Simulation summary

DFT-PBEsol run on LiZnN (F-43m), at 5 GPa (remark: without LO-TO splitting) finished: maximum zone-center phonon frequency (no LO-TO splitting) = 505 cm⁻¹
DFT-PBEsol run on ordered Cd0.5Zn0.5Te (R3m) (remark: without LO-TO splitting) finished: maximum zone-center phonon frequency (no LO-TO splitting) = 175 cm⁻¹
PET-OMAD-S (machine-learned potential) run on TaW2 (I4/mmm) (remark: without LO-TO splitting) finished: maximum zone-center phonon frequency (no LO-TO splitting) = 197 cm⁻¹
DFT-PBEsol run on 3C-SiC (F-43m) (remark: without LO-TO splitting) finished: maximum zone-center phonon frequency (no LO-TO splitting) = 788 cm⁻¹ [experiment: highest zone-centre phonon = 797.5 cm⁻¹ (3C (zinc blende), 292 K, FTIR reflectance)]
PET-OMat-S (machine-learned potential) run on NiCuAl (I4mm) (remark: without LO-TO splitting) finished: maximum zone-center phonon frequency (no LO-TO splitting) = 302 cm⁻¹
EAM (force field) run on CoCuAl3 (P3m1) (remark: without LO-TO splitting) finished: maximum zone-center phonon frequency (no LO-TO splitting) = 319 cm⁻¹
PET-OMAD-S (machine-learned potential) run on CdPbSnSe3 (P3m1) (remark: without LO-TO splitting) finished: maximum zone-center phonon frequency (no LO-TO splitting) = 167 cm⁻¹
DFT-PBEsol run on zinc-blende CdTe (F-43m) (remark: without LO-TO splitting) finished: maximum zone-center phonon frequency (no LO-TO splitting) = 142 cm⁻¹ [experiment: highest zone-centre phonon = 141 cm⁻¹ (Raman scattering)]